As measured, CoFe0.5Al0.5 (Pm-3m) has an ordered moment of 2.68 μB (film, 10 nm, for Fe, 300 K, XMCD sum rules). Calculations on Co2FeAl in Fm-3m (-1.5% uniaxial strain along [111]) with DFT (PBEsol) yield an electronic density of states near the Fermi level (within about 0.2 eV) of 0.283 states/eV per atom, an avg. Fermi velocity v_F of 5.939 10⁵ m/s, a near-E_F spin polarization of 52.12 %, a maximum local spin moment of 2.717 μB, a total energy per atom referenced to zero strain of 3.040 meV/atom and a uniaxial tensile stress (negative in compression) of -5.979 GPa. Calculations on LaYPtRh in Amm2, no. 38 with HSEsol yield an electronic density of states near the Fermi level (within about 0.2 eV) of 0.478 states/eV per atom and an avg. Fermi velocity v_F of 5.098 10⁵ m/s. Calculations on Ta₂Se in P4/nmm, no. 129 with HISS yield an electronic density of states near the Fermi level (within about 0.2 eV) of 0.509 states/eV per atom. Calculations on Ni3Pb in Pm-3m with revTPSS yield an electronic density of states near the Fermi level (within about 0.2 eV) of 0.688 states/eV per atom and an avg. Fermi velocity v_F of 1.408 10⁵ m/s. Calculations on BaAuIn in P-6m2 with HSE06 hybrid DFT yield an electronic density of states near the Fermi level (within about 0.2 eV) of 0.548 states/eV per atom, an avg. Fermi velocity v_F of 6.392 10⁵ m/s, an arithmetic mean of the Voigt and Reuss shear moduli of 14.67 GPa, a polycrystalline Young's modulus (Hill) of 39.00 GPa, an elastic stiffness coefficient c11 of 71.18 GPa and an elastic stiffness coefficient c12 of 45.17 GPa. Calculations on CoNiCuSn₂ in P3m1, no. 156 with HISS yield an electronic density of states near the Fermi level (within about 0.2 eV) of 0.345 states/eV per atom. Calculations on VPd₂Al in Fm3̄m, no. 225 (constrained to the VNi₂Al lattice) with HSE06 hybrid DFT yield an electronic density of states near the Fermi level (within about 0.2 eV) of 0.409 states/eV per atom, a near-E_F spin polarization of 19.44 % and a maximum local spin moment of 1.951 μB. Calculations on MgScZnNi in F-43m with SOGGA yield an electronic density of states near the Fermi level (within about 0.2 eV) of 0.633 states/eV per atom and an avg. Fermi velocity v_F of 5.077 10⁵ m/s. Calculations on BaSrGa2Ge2 in P4mm with HSE06 hybrid DFT yield an electronic density of states near the Fermi level (within about 0.2 eV) of 0.283 states/eV per atom. Calculations on NiCo₂SiGe in P6̄m2, no. 187 (at p = 6 GPa) with DFT (PBEsol) yield an electronic density of states near the Fermi level (within about 0.2 eV) of 0.863 states/eV per atom, a directionally averaged bare plasma frequency of 4.170 eV, an in-plane Drude plasma frequency of 4.570 eV, a c-axis unscreened plasma energy of 3.227 eV, a ⟨ρλ⟩ (orientational average) of 10.79 10⁻¹⁶ Ω m² and a ρ_0λ within the basal plane of 9.387 10⁻¹⁶ Ω m². Calculations on Mn4S3Te in Cm with DFT (PBEsol) (remark: not the ground state) yield an electronic density of states near the Fermi level (within about 0.2 eV) of 0.674 states/eV per atom, a near-E_F spin polarization of -53.52 % and a maximum local spin moment of 4.291 μB. Calculations on SnSe in P3m1, no. 156 (under biaxial strain of -1.2% in the (0001) plane) with r2SCAN+rVV10 yield an electronic density of states near the Fermi level (within about 0.2 eV) of 0.041 states/eV per atom, a total energy per atom referenced to zero strain of 1.591 meV/atom and an avg. in-plane stress (+ = tension) of -0.713 GPa. Calculations on V₅RuSi₂ in P4̄m2, no. 115 (constrained to the V₅RuGe₂ lattice) with BEEF-vdW yield an electronic density of states near the Fermi level (within about 0.2 eV) of 0.571 states/eV per atom. With rMS-RPBEl, we obtain for La2IrRh in Fm-3m an electronic density of states near the Fermi level (within about 0.2 eV) of 0.517 states/eV per atom. Calculations on Pt₅GaP in P4/mmm, no. 123 (uniaxially strained by -4.5% along [110], zero transverse strain) with r2SCAN+SOC yield an electronic density of states near the Fermi level (within about 0.2 eV) of 0.176 states/eV per atom, a total energy per atom referenced to zero strain of 45.62 meV/atom and a uniaxial tensile stress (negative in compression) of -23.55 GPa. With DFT (PBEsol), we obtain for BaCuAs₂ in R3̄m, no. 166 (constrained to the BaRhAs₂ lattice) an electronic density of states near the Fermi level (within about 0.2 eV) of 0.551 states/eV per atom, an avg. Fermi velocity v_F of 5.252 10⁵ m/s, a directionally averaged bare plasma frequency of 4.917 eV, an in-plane Drude plasma frequency of 5.524 eV, a c-axis unscreened plasma energy of 3.393 eV and a ⟨ρλ⟩ (orientational average) of 13.18 10⁻¹⁶ Ω m². With OFR2, we obtain for ScPd₄InGa₂ in P4/mmm, no. 123 an electronic density of states near the Fermi level (within about 0.2 eV) of 0.444 states/eV per atom. Calculations on Ag2Au in I4/mmm (+3% biaxial strain in the (001) plane) with DFT-LDA yield an electronic density of states near the Fermi level (within about 0.2 eV) of 0.272 states/eV per atom, an avg. Fermi velocity v_F of 11.92 10⁵ m/s and an avg. in-plane stress (+ = tension) of 1.183 GPa. With WC, we obtain for Sc2ZnGa in Fm-3m an electronic density of states near the Fermi level (within about 0.2 eV) of 0.691 states/eV per atom and an avg. Fermi velocity v_F of 3.025 10⁵ m/s. With HSE06 hybrid DFT, we obtain for Nb₂ZnC in P6₃/mmc, no. 194 (under biaxial strain of -1% in the (101̄0) plane) an electronic density of states near the Fermi level (within about 0.2 eV) of 0.233 states/eV per atom, a total energy per atom referenced to zero strain of 2.523 meV/atom and an avg. in-plane stress (+ = tension) of -2.943 GPa. With rMS-RPBEl, we obtain for B2 NiMn (+1.5% uniaxial strain parallel to [001]) an electronic density of states near the Fermi level (within about 0.2 eV) of 0.563 states/eV per atom, an avg. Fermi velocity v_F of 4.060 10⁵ m/s, a near-E_F spin polarization of -38.29 %, a maximum local spin moment of 3.763 μB, a total energy per atom referenced to zero strain of -0.415 meV/atom and a uniaxial tensile stress (negative in compression) of -1.655 GPa. With DFT (PBEsol), we obtain for B2 VRu ((110) in-plane biaxial strain of +3%, no out-of-plane cell relaxation) an electronic density of states near the Fermi level (within about 0.2 eV) of 1.807 states/eV per atom, an avg. Fermi velocity v_F of 2.712 10⁵ m/s, a total energy per atom referenced to zero strain of 41.95 meV/atom and an avg. in-plane stress (+ = tension) of 15.67 GPa. With HSE06 hybrid DFT, we obtain for Nb₃Ru₂Mo₄ in P3̄m1, no. 164 (remark: doubtful) an electronic density of states near the Fermi level (within about 0.2 eV) of 0.736 states/eV per atom. With BEEF-vdW, we obtain for TiAuB in Cmcm an electronic density of states near the Fermi level (within about 0.2 eV) of 0.413 states/eV per atom. With DFT (PBEsol), we obtain for Y₄SbS₃ in Cmmm, no. 65 an electronic density of states near the Fermi level (within about 0.2 eV) of 0.375 states/eV per atom, an arithmetic mean of the Voigt and Reuss shear moduli of 50.36 GPa, a polycrystalline Young's modulus (Hill) of 127.3 GPa, a Hill-averaged Poisson ratio of 0.264, a longitudinal sound velocity v_l (polycrystalline) of 5.436 km/s and a speed of sound (shear waves, polycrystal) of 3.079 km/s. With rev-vdW-DF2, we obtain for hexagonal close-packed Lu (under biaxial strain of +2% in the (112̄0) plane) an electronic density of states near the Fermi level (within about 0.2 eV) of 1.744 states/eV per atom, an avg. Fermi velocity v_F of 2.855 10⁵ m/s, a total energy per atom referenced to zero strain of 3.768 meV/atom and an avg. in-plane stress (+ = tension) of 2.022 GPa. Calculations on Rh₂NiAl₃ in P4/mmm, no. 123 with optB88-vdW yield an electronic density of states near the Fermi level (within about 0.2 eV) of 0.432 states/eV per atom. Calculations on MoPt in Pmma (-1.6% biaxial strain in the (010) plane) with AM05 yield an electronic density of states near the Fermi level (within about 0.2 eV) of 0.758 states/eV per atom, an avg. Fermi velocity v_F of 3.558 10⁵ m/s, a total energy per atom referenced to zero strain of 15.78 meV/atom and an avg. in-plane stress (+ = tension) of -10.55 GPa. With HISS, we obtain for Nb₅Pb₃ in Cmmm, no. 65 an electronic density of states near the Fermi level (within about 0.2 eV) of 0.486 states/eV per atom. With vdW-DF-C09, we obtain for Zr2Ti2PbP in I4mm an electronic density of states near the Fermi level (within about 0.2 eV) of 0.865 states/eV per atom. With DFT-LDA, we obtain for ZrAuGa in P6₃mc, no. 186 an electronic density of states near the Fermi level (within about 0.2 eV) of 0.316 states/eV per atom. With HSE06 hybrid DFT, we obtain for ZrWSe₂Te₂ in P3m1, no. 156 an electronic density of states near the Fermi level (within about 0.2 eV) of 0.239 states/eV per atom.